Task: estimate the r2SCAN meta-GGA result for ordered Zn0.5Cd0.5 [Fd-3m].
Answer: density of states N(E) averaged over approximately E_F ± 0.2 eV 0.337 states/eV per atom and ⟨v_F⟩ 16.28 10⁵ m/s

Task: estimate the DFT (PBEsol) result for bismuth-IV [Cmce] ((001)-plane biaxial strain: +0.8%).
Answer: average volume per atom 31 Å³/atom
As measured, unstrained Bi (R-3m) has a volume of 35.39 Å³/atom (diffraction).